## cubic SrVO$_3$, ferromagnetically ordered
DFT-PBEsol results
remark: doubtful
largest spin moment on one atom: 0.179 μB

## beta-tin elemental silicon
PBE+D3 results
lowest optical phonon at the zone centre (negative if imaginary): 131.4 cm⁻¹

## BiIn$_3$O$_6$ (R3, no. 146), under biaxial strain of +2% in the (11$\bar{2}$0) plane
DFT-PBEsol results
energy relative to the unstrained cell: 5.830 meV/atom
mean in-plane stress, positive in tension: 3.576 GPa

## CoNiSi$_2$ (P4/mmm, no. 123)
DFT (LDA) results
density of states within about 0.2 eV of the Fermi level: 0.496 states/eV per atom

## SrPbSnTiO$_6$ (I$\bar{4}$, no. 82), under biaxial strain of -1.5% in the (100) plane
DFT-PBE results
calculated smallest direct gap: 2.929 eV

## InGa$_2$As$_3$ (I$\bar{4}$m2, no. 119)
PET-OMat-S (machine-learned potential) results
bulk modulus: 55 GPa

## Bi$_2$Se$_2$Te, two-dimensional structure, +1.6% in-plane biaxial strain
RPBE+D3 results
ionization energy: 5.94 eV

## ordered GaP$_{0.2}$As$_{0.4}$Sb$_{0.4}$ (R3m, no. 160)
DFT-PBEsol results
formation energy: -0.20 eV/atom

## NiCu2Al (P2/m)
DFT (LDA) results
calculated band gap: 0.00 eV

## LaCrTeO6 (P-31m)
DFT-PBEsol results
volume: 13.6 Å³/atom

## GdNi$_5$ (P6/mmm, no. 191), [11$\bar{2}$0] axis strained uniaxially by -1.5%
DFT-PBEsol results
volume: 13.0 Å³/atom
experiment: unstrained GdNi5 (P6/mmm): volume 13.79 Å³/atom (diffraction)

## NbW$_2$Al$_6$ (C222, no. 21)
MACE-MPA-0 (machine-learned potential) results
lowest optical phonon at the zone centre (negative if imaginary): -66.62 cm⁻¹